Calculated properties

crystal, space group, case, theory, result, experiment
Y4AuAsSe2, Imma, -, r²SCAN, electronic density of states near the Fermi level (within about 0.4 eV) 0.706 states/eV per atom; E − E(P2/m ordering) 27.49 meV atom⁻¹, -
Bi2LiNbO6, "P21/c, #14", -, GGA-PBEsol, average electron effective mass 0.65 m_e, -
SbSe2, "C2/m, #12", -, r2SCAN50, computed lowest direct band-gap energy E_dir 3.345 eV, -
GeSSe, P2, -, RPA@r2SCAN, E_form -0.4 eV per atom, -
CsWSO6, P312, -, LAK, electronic density of states near the Fermi level (within about 0.2 eV) 0.231 states/eV per atom, -
C4H4O2, "P21, #4", -, HSE06+D3, average electron effective mass 1.78 m_e, -
BaNiPb2, "Cmcm, #63", [100] axis strained uniaxially by -1%, PET-MAD-S 1.6 (machine-learned potential), average volume per atom 28 Å3/atom, -
double perovskite Ba2CoMoO6, -, -, DFT-LDA, average volume per atom 12 Å3/atom, volume 13.22 Å³/atom (diffraction)
BiCs2I6In, "R3, #146", -, HSE, computed lowest direct band-gap energy E_dir 1.308 eV; hole effective mass (harmonic mean over directions) 0.126 m_e, -
CuGa2PS2, "I-4m2, #119", [001] axis strained uniaxially by +3%, revTPSS, hole effective mass (harmonic mean over directions) 0.329 m_e, -
TaCoSi, R-3m, -, r2SCAN-L, average volume per atom 15 Å3/atom, -
Co2CuZr3, "P4/mmm, #123", ε_biax = +0.5% in the (001) plane, MACE-MPA-0 (machine-learned potential), average volume per atom 17 Å3/atom, -